[GLLB-SC] Ca2PtSe [P4/mmm]: effective mass of electrons = 0.22 m_e
[rVV10] PdGe2TeS4Se [P1]: mean atomic volume = 22.0 Å3/atom
[HISS] ScZn2Sb [I4/mmm]: theoretical energy gap = 0.00 eV
[LDA] Y2SnSe [R-3m]: ΔH_f = -1.36 eV per atom
[HSE] Y4NS3 [Cmmm]: mean atomic volume = 19.4 Å3/atom
[r²SCAN] copper germanium sulfide [Imm2], uniaxial [001] strain of +1.2%: electronic density of states near the Fermi level (within about 0.2 eV) = 0.057 states/eV per atom, strain energy = 0.461 meV atom⁻¹, σ_uniaxial (tensile > 0) = 0.701 GPa
[HSE] Zn3Se2Te [P3m1]: ΔH_f = -0.75 eV per atom
[WC] Ta2NbIr [P42/mmc]: electronic density of states near the Fermi level (within about 0.2 eV) = 0.522 states/eV per atom
[GGA-PBEsol] ScTiZr6Cu4 [I4mm], +2.4% biaxial strain in the (001) plane, other dimensions held (remark: without LO-TO splitting): highest-frequency Γ mode without LO–TO splitting = 234 cm^-1
[GGA-PBEsol] AgScZr2 [Pmm2]: transverse elastic wave velocity in the polycrystal = 2.361 km/s, Debye temperature from elastic constants = 286.0 K
[GGA-PBEsol] Hf2ZrGeO8 [I-4]: low-frequency dielectric constant = 23.6
[rev-vdW-DF2] Sr4AsI5 [C2/m]: theoretical smallest valence-to-conduction band gap at the same k-point = 2.261 eV
[GGA-PBEsol] Sc2HfIn3 [P4/mmm]: mean atomic volume = 21.2 Å3/atom
[GGA-PBEsol] Ga2NP [R3m], +3% (0001) biaxial strain: mean atomic volume = 16.2 Å3/atom
[LDA] AlBN2 [P-4m2]: mean atomic volume = 7.9 Å3/atom
[PET-MAD-S 1.6 (machine-learned potential)] Ba2WAlO6 [Fm-3m]: mean atomic volume = 12.4 Å3/atom
[PET-OMat-S (machine-learned potential)] GaPTe2 [R-3m]: ΔH_f = 0.03 eV per atom
[PET-OMat-S (machine-learned potential)] Ca2IrCuN2 [Pmmm]: mean atomic volume = 16.3 Å3/atom
[PET-MAD-S 1.6 (machine-learned potential)] Al6P5As [C222]: Debye temperature from elastic constants = 506.2 K
[evGW@r²SCAN] 8H-zinc sulfide [P63mc]: theoretical energy gap = 3.95 eV; vs lab value: band gap = 3.83 eV (8H)
[HSE] ordered Ga0.25Al0.5In0.25As0.5P0.25Sb0.25 [Pm]: m_h* (harmonic average over directions) = 0.197 m_e, enthalpy of mixing ΔH_mix from the Pm end members GaAl3As2PSb and GaIn3As2PSb = -1.02 meV atom⁻¹
[PET-OMat-S (machine-learned potential)] LaYRuPd [F-43m]: Voigt–Reuss–Hill shear modulus = 19.09 GPa, Young's modulus (Voigt–Reuss–Hill average) = 53.35 GPa, elastic tensor component C11 = 119.0 GPa, elastic tensor component C12 = 69.90 GPa, elastic tensor component C44 = 16.13 GPa, Poisson's ratio (Hill) = 0.397
[OFR2] Zr3ZnGa3Ge2 [P-62m]: theoretical energy gap = 0.00 eV
[RPA@r²SCAN] PtNiAl2 [I-4m2]: total energy with respect to the Fm-3m structure = 44.16 meV atom⁻¹
[revPBE0] post-perovskite magnesium metagermanate: theoretical energy gap = 5.44 eV; vs lab value: MgGeO3 (Pbca): optical gap = 5.68 eV (polycrystal, 295 K, diffuse reflectance)
[optPBE-vdW] NiPdAg2O4 [P2/m]: mean atomic volume = 13.1 Å3/atom
[r²SCAN] Ba2SrAs2O8 [R-3m]: ΔH_f = -2.52 eV per atom
[r²SCAN+SOC] ZrPtGa [P63/mmc], uniaxial [11-20] strain of +1.5%: electronic density of states near the Fermi level (within about 0.2 eV) = 0.536 states/eV per atom, σ_uniaxial (tensile > 0) = 3.180 GPa
[HSE] Rh2NiIn4 [I4/mmm]: mean atomic volume = 18.0 Å3/atom
[GFN1-xTB (tight binding)] B4PAs2Sb [Pmm2]: incompressibility = 150 GPa
[GGA-PBEsol] La2InGe [Amm2]: ρ(300 K) = 104.9 micro-ohm cm
[PET-OMat-S (machine-learned potential)] Mg2PN3 [Cmc21], -2% biaxial strain in the (100) plane: mean κ_lat (T = 300 K) = 23.52 W/mK, lattice thermal conductivity (κ_xx + κ_yy + κ_zz)/3 at 300 K with one isotope per element = 24.11 W/mK